Calculated properties

GGA-PBE gives orthorhombic magnesium zinc oxide MgZnO₂ (space group Pmn2₁) a mean atomic volume of 12.2 Å3/atom.

GGA-PBE predicts that hexagonal NbGe₂ (niobium digermanide) (space group P6₂22) has a mean atomic volume of 16.4 Å3/atom.

r²SCAN predicts that Na3LiH4 (space group Pm-3m) has a mean atomic volume of 12.5 Å3/atom.

r²SCAN predicts that monoclinic Si₃Ge₃N₈ (space group C2) has a mean atomic volume of 10.4 Å3/atom.

PET-MAD-S 1.6 (machine-learned potential) gives W (space group Pm-3n) a mean atomic volume of 16.2 Å3/atom. When it is measured, the volume is 16.42 Å³/atom (diffraction).

PET-OMat-S (machine-learned potential) gives 2H-barium manganite (space group P6₃/mmc) a mean atomic volume of 14.4 Å3/atom. In the lab, it shows a volume of 13.54 Å³/atom (diffraction).

DFT-LDA gives diamond-cubic germanium (space group Fd3̄m) a mean atomic volume of 22.3 Å3/atom. In experiments on Ge (Fd-3m), the volume is 22.64 Å³/atom (298 K, diffraction).

PET-OMat-S (machine-learned potential) gives monoclinic rubidium palladium platinum carbide Rb₄PdPtC₄ (space group C2/m) a mean atomic volume of 27.2 Å3/atom.

PBEsol+D3(BJ) predicts that trigonal Au-Ag compound Au₂Ag (space group P3̄m1) has a mean atomic volume of 16.4 Å3/atom.

GGA-PBE gives trigonal Sn₃Se₂Te (space group P3̄m1) a mean atomic volume of 29.4 Å3/atom.

GGA-PBEsol predicts that rhombohedral SnSi₄C₅ (space group R3m) has a mean atomic volume of 11.4 Å3/atom.

r²SCAN predicts that monoclinic Fe-Pt-Ni-Ag compound Fe₃Pt₆Ni₂Ag (space group C2/m) has a mean atomic volume of 14.1 Å3/atom.

GGA-PBEsol predicts that cubic W-Au compound WAu (space group Pm3̄m) has a mean atomic volume of 16.4 Å3/atom.

r²SCAN gives rhombohedral lanthanum scandium aluminum oxide La₂ScAlO₆ (space group R3̄) a mean atomic volume of 12.1 Å3/atom.

PET-OMAD-S (machine-learned potential) gives CdBe4S3Se2 (space group R3m) a mean atomic volume of 17.2 Å3/atom.

GGA-PBE gives trigonal GaSc₂In₃Cu₆O₁₂ (space group P3̄1m) a mean atomic volume of 13.5 Å3/atom.

MACE-MPA-0+D3(BJ) (machine-learned potential) predicts that rhombohedral magnesium zinc hafnium oxide MgZnHf₂O₆ (space group R3) has a mean atomic volume of 11.5 Å3/atom.

GGA-PBEsol gives hexagonal hafnium titanium nitride HfTiN₂ (space group P6̄m2) a mean atomic volume of 10.4 Å3/atom.

GGA-PBEsol predicts that zinc-blende InSb (space group F-43m) has a mean atomic volume of 34.5 Å3/atom. As measured, InSb (F-43m) has a volume of 33.98 Å³/atom (diffraction).

SCAN predicts that B1 aluminum arsenide has a mean atomic volume of 18.1 Å3/atom. When AlAs (F-43m) is measured, the volume is 22.67 Å³/atom (diffraction).

rev-vdW-DF2 predicts that monoclinic BaNCSCl (space group P2₁/m) has a mean atomic volume of 23.1 Å3/atom. Measurements on BaNCSCl (P21/m) find a volume of 23.32 Å³/atom (diffraction).

r²SCAN predicts that alpha-lead dioxide (space group Pbcn) has a mean atomic volume of 13.7 Å3/atom. As measured, PbO2 (Pbcn) has a volume of 13.49 Å³/atom (diffraction).

AM05 predicts that orthorhombic titanium vanadium silicide TiVSi₄ (space group F222) has a mean atomic volume of 13.0 Å3/atom.

PET-OMat-S (machine-learned potential) predicts that orthorhombic Co-Pt-Ni compound CoPt₂Ni₂ (space group Imm2) has a mean atomic volume of 13.0 Å3/atom.

SevenNet-0 (machine-learned potential) predicts that tetragonal indium aluminum antimonide In₂AlSb₃ (space group I4̄m2) has a mean atomic volume of 34.4 Å3/atom.

PET-MAD-S 1.6 (machine-learned potential) gives NbP (space group I41md) a mean atomic volume of 16.0 Å3/atom.

r2SCAN+D3(BJ) predicts that monoclinic Sb₃GaSe₄Te₂ (space group Cm) has a mean atomic volume of 28.0 Å3/atom.

GGA-PBEsol predicts that orthorhombic Sr-Ca-Hg compound Sr₃Ca₃Hg₄ (space group Amm2) has a mean atomic volume of 32.3 Å3/atom.

GGA-PBE gives CoAgAs4 (space group P21/c) a mean atomic volume of 18.1 Å3/atom.

PET-MAD-S 1.6 (machine-learned potential) gives orthorhombic Nb₂Ta₃Si₂C₃ (space group Imm2) a mean atomic volume of 13.3 Å3/atom.

GGA-PBE gives monoclinic Pd-Ag-Cu-Sn compound Pd₃AgCu₂Sn₂ (space group Pm) a mean atomic volume of 16.4 Å3/atom.

PET-MAD-S 1.6 (machine-learned potential) predicts that zinc-blende InP (space group F-43m) has a mean atomic volume of 25.7 Å3/atom. Experiment gives InP (F-43m) a volume of 25.03 Å³/atom (diffraction).